Simulation summary

BLYP predicts that anglesite (O₄PbS) (remark: of the electrons alone, at long wavelengths) has an index of refraction of 1.86 and a birefringence of 0.0366. Experimentally, it has a refractive index of 1.8823 (anglesite, at 589 nm, single value) and a size of the birefringence of 0.017 (anglesite, single crystal, at 589 nm, natural gem crystal).

r2SCAN with independent particles and r2SCAN's gap, at long wavelengths predicts that rutile F₂Mg (space group P4₂/mnm, No. 136) (structure relaxed at the r²SCAN level) has an index of refraction of 1.40 and a birefringence of 0.0137. Measurements on it find a refractive index of 1.39 (at 633 nm) and a size of the birefringence of 0.012 (single crystal, at 589.3 nm).

PBEsol gives rock-salt LiCl (space group Fm-3m) (on the r2SCAN structure) (remark: on the structure from r²SCAN, of the electrons alone, at long wavelengths) an index of refraction of 1.74 and a birefringence of 0.000. In the lab, it shows a refractive index of 1.662 (at 589 nm, 298 K).

HSE06 predicts that cochromite (CoCr₂O₄) (lattice parameters and atomic positions from r2SCAN+rVV10) (remark: on the structure from r²SCAN+rVV10, of the electrons alone, at long wavelengths) has an index of refraction of 2.18 and a birefringence of 0.000.

r2SCAN0 gives rock salt CsF (space group Fm-3m, No. 225) (remark: of the electrons alone, at long wavelengths) an index of refraction of 1.48 and a birefringence of 0.000. In experiments on it, the refractive index is 1.478 (at 589.3 nm, immersion method).

r2SCAN+D3 predicts that Mg3(BO3)2 (space group Pnnm) (remark: of the electrons alone, at long wavelengths) has an index of refraction of 1.66 and a birefringence of 0.0189. When it is measured, the refractive index is 1.6537 (at 589 nm, middle principal value, 298 K).

HSEsol predicts that ZrTe3O8 (space group Ia-3) (remark: of the electrons alone, at long wavelengths) has an index of refraction of 2.03 and a birefringence of 0.000.

RPBE gives spinel CdCr₂O₄ (space group Fd-3m, No. 227) (remark: of the electrons alone, at long wavelengths) an index of refraction of 2.45 and a birefringence of 0.000.

revPBE+D3 predicts that LiAl(PO4)(OH) (space group P-1) (remark: of the electrons alone, at long wavelengths) has an index of refraction of 1.66 and a birefringence of 0.0330. Experiment gives it a refractive index of 1.636 (montebrasite, at 589 nm, greatest principal value).

RPBE gives Ba₃O₁₃V₄ (space group C2/c, No. 15) (remark: it relaxed far from the starting structure; of the electrons alone, at long wavelengths) an index of refraction of 1.81 and a birefringence of 0.0392.

r²SCAN gives scheelite-type IKO₄ (remark: of the electrons alone, at long wavelengths) an index of refraction of 1.63 and a birefringence of 0.0321. In the lab, IKO4 (I41/a) shows a refractive index of 1.6205 (tetragonal, at 589 nm).

HSE06 gives N₂O₆Sr (space group Pa-3, No. 205) (structure relaxed at the r²SCAN level) (remark: on the structure from r²SCAN, of the electrons alone, at long wavelengths) an index of refraction of 1.55 and a birefringence of 0.000. In the lab, it shows a refractive index of 1.5665 (cubic, at 589 nm).

HSE06+D3 gives scheelite-type NaIO4 (space group I41/a) (remark: of the electrons alone, at long wavelengths) an index of refraction of 1.69 and a birefringence of 0.0405. As measured, it has a refractive index of 1.705 (H0_4, tetragonal, at 589 nm, in the basal plane).

HSE06 gives CoNb2O6 (space group Pbcn) (on the r2SCAN+D4 structure) (remark: on the structure from r²SCAN+D4, of the electrons alone, at long wavelengths) an index of refraction of 2.24 and a birefringence of 0.120.

HSE06 gives chalcocyanite (CuO₄S) (structure relaxed at the r²SCAN level) (remark: on the structure from r²SCAN, of the electrons alone, at long wavelengths) an index of refraction of 1.73 and a birefringence of 0.0216. Measurements on it find a refractive index of 1.733 (at 589 nm, 298 K).

B3LYP gives hexagonal InO₃Y (space group P6₃cm, No. 185) (remark: of the electrons alone, at long wavelengths) an index of refraction of 1.95 and a birefringence of 0.0383.